Simulation summary

With SevenNet-0 (machine-learned potential), we obtain for Au2InBi2 (P21/m) (+1.6% biaxial strain in the (100) plane, other dimensions held) (remark: doubtful: it relaxed to a cell whose proportions differ from the given one's by over 8%) a strain energy of 4.010 meV atom⁻¹ and an average in-plane stress (tensile positive) of 1.382 GPa.
Calculations on zircon (ZrSiO₄) (+1% biaxial strain in the (110) plane) with DFT (PBEsol) yield a volume of 11 Å³/atom. In the lab, unstrained ZrSiO4 (I41/amd) shows a volume of 10.94 Å³/atom (diffraction).
Calculations on Cd₇STe₆ (I4̄m2) with DFT (r2SCAN) yield a theoretical density of 5.579 g/cc, a mean distance to the closest neighbouring atom of 2.784 Å, an a-axis length of 4.582 Å, a c of 44.93 Å and a ⟨d⟩ from the Cd site to its 4 NNs of 2.799 Å.
Calculations on KNa₅As₂ (potassium sodium arsenide) (Immm) with MACE-MPA-0 (machine-learned potential) yield a G_VRH of 6.35 GPa, a Young's modulus (Voigt–Reuss–Hill average) of 17.00 GPa, a Hill-averaged Poisson ratio of 0.339, a longitudinal wave speed c_L in a polycrystal of 3.607 km/s, a transverse acoustic velocity v_T in polycrystalline form of 1.780 km/s and a Debye temperature Θ_D from the average sound velocity of 188.4 K.
Calculations on intermetallic Cr₈Co (I4/mmm) with MS0 (remark: doubtful: it includes the strain energy of another functional's geometry) yield a ΔH_f of 0.2 eV atom⁻¹.
Calculations on KBiSSe (Cm) with hybrid DFT (HSE06) yield a theoretical density of 5.136 g/cc, a mean distance to the closest neighbouring atom of 2.925 Å, an a-axis length of 14.60 Å, a cell length b of 8.399 Å, a c of 9.006 Å and a lattice angle β of the conventional cell of 122.7 deg.
Calculations on intermetallic V₅Tl (Cmmm) with rVV10 yield a density of electronic states g(E) within roughly 0.2 eV on either side of the Fermi level of 0.791 states/eV per atom.
Calculations on TiZrCN (R3m) (-1.6% uniaxial strain along [1-100]) with DFT (r2SCAN) yield a mean strain normal to the load axis of 0.352 %.
Calculations on MgHg₂ZnTe₄ (magnesium mercury zinc telluride) (P4̄m2) (+0.5% uniaxial strain along [001]) with DFT (PBEsol) yield an average electron effective mass of 0.04 m₀.
Calculations on 3R-NbS₂ (R3m) (at 1 GPa) with HSE06+D3(BJ) yield a calculated band gap of 0.0 eV. Experimentally, NbS2 (phase not stated) at ambient pressure has a band gap of 0 eV (a metal, no gap).
Calculations on ScSeCl (Pmmn) with rev-vdW-DF2 yield a volume of 25 Å³/atom.
Calculations on intermetallic MnRh₄CuGa₂ (P4/mmm) with DFT (PBEsol) yield a density of electronic states g(E) within roughly 0.2 eV on either side of the Fermi level of 0.778 states/eV per atom, a degree of spin polarisation around E_F of 52.57 %, a largest local spin magnetic moment μ_spin of 3.297 μB, a MCA energy (positive for easy-axis anisotropy) of -0.096 meV atom⁻¹, a magnetocrystalline anisotropy energy density (positive for an easy axis) of -1.169 MJ/m³ and an orbital magnetic moment of the most magnetic element of 0.041 μB.